Al5P3As2, film, in (010) orientation,, ~8 Å thick ({110} of the parent cubic lattice), outermost As replaced by Sb by DFT-r2SCAN → ionization energy 5.64 eV
Fr2AsOF5 in I4mm, V_F⁰ defect (site 1 of 2), 36-site supercell by DFT-r2SCAN → net μ_spin per cell 1 μ_B, largest local magnetic moment (spin contribution) 0.149 μ_B
SrHfV2O8 in P-3m1, Vac_O⁰ defect (1-fold site), 36-site supercell by DFT-r2SCAN (remark: doubtful) → net μ_spin per cell 2 μ_B, largest local magnetic moment (spin contribution) 1.287 μ_B
CsKS2 in P-62m by DFT-r2SCAN → formation energy per atom -1.11 eV per atom
Ta5W4Mo(110) in P4/mmm, 9.1 Å slab by EAM (force field) → surface formation energy 2.20 J/m²
Hg2SeTe(100) in P-4m2, 20.2 Å slab by DFT-PBEsol → surface formation energy 0.18 J/m²
BaPtBi3 in Pmn21 by DFT-PBEsol → formation energy per atom -0.51 eV per atom
Sn5Te7 in P-3m1, Br_Te defect (site 1 of 4), 1 in every 21 substituted by DFT (LDA) → substitution energy E_sub -1.16 eV
Ti2MoP2 in P4/mbm by DFT (LDA) → volume per atom 13.6 A^3/atom
IrRhZnGa(110) in F-43m, 4.2 Å slab by rev-vdW-DF2 → electronic density of states near the Fermi level (within about 0.2 eV) 1.038 states/eV per atom
CoAl3 in P63/mmc, Al_Co⁰ defect, in the aluminum-rich limit, using a cell of 32 atoms by OFR2 (remark: doubtful: it includes the strain energy of another functional's geometry) → defect formation energy 2.34 eV
GdHg in Pm-3m by DFT-HSE06 → calculated energy band gap 0.00 eV
MgZn4Se4Te(010) in Cm, 8.2 Å slab by DFT-HSE06 → mean NN distance 2.448 Å, vertical distance between the film's topmost and bottommost nuclei 6.826 Å, shortest interatomic distance d_min 2.392 Å
HgBr2 in P-3m1 by HSE06+D3 → volume per atom 30.7 A^3/atom; vs observed: HgBr2 (Cmc21): volume = 32.73 Å³/atom (diffraction)
KF in Pm-3m, O substituting for F, 1 in 16 by DFT-HSE06 → calculated largest energy gap near the Fermi level 4.303 eV, calculated highest occupied to lowest unoccupied eigenvalue gap 2.518 eV, net μ_spin per cell 1 μ_B, largest local magnetic moment (spin contribution) 0.939 μ_B; vs observed: undoped KF (rock-salt, Fm-3m): band gap = 11.0 eV (approximate)
FePt4Ni7 in P-1 by DFT-r2SCAN → net magnetic moment μ 0.85 Bohr magnetons per atom
SrGaAlSe4 in P4/nbm by r2SCAN+rVV10 → calculated energy band gap 2.26 eV
AlGa3N2PSb in Imm2 by DFT-HSE06 → calculated energy band gap 0.00 eV
Mg2NiSi(11-20) in P63/mmc, 8.2 Å slab by DFT (LDA) → calculated energy band gap 0.00 eV
Ti2Rh in I4/mmm, Lu_Ti defect, 1 in every 18 substituted by PET-OMat-S (machine-learned potential) → substitution energy E_sub 0.89 eV
BaGa in P63/mmc, (11-20) surface, 14.0 Å film by DFT-PBEsol → WF 2.73 eV
AuCu2Zn in F222 by OFR2 → electronic density of states near the Fermi level (within about 0.4 eV) 0.294 states/eV per atom
La3Pd2Ge2 in Immm by DFT-r2SCAN → volume per atom 25.5 A^3/atom
Pd3In2Sb, film, in (110) orientation,, slab thickness of about 12 Å, indexed in the ordered cell, In atoms nearest the surface replaced with Tl by DFT-r2SCAN → electronic density of states near the Fermi level (within about 0.2 eV) 0.411 states/eV per atom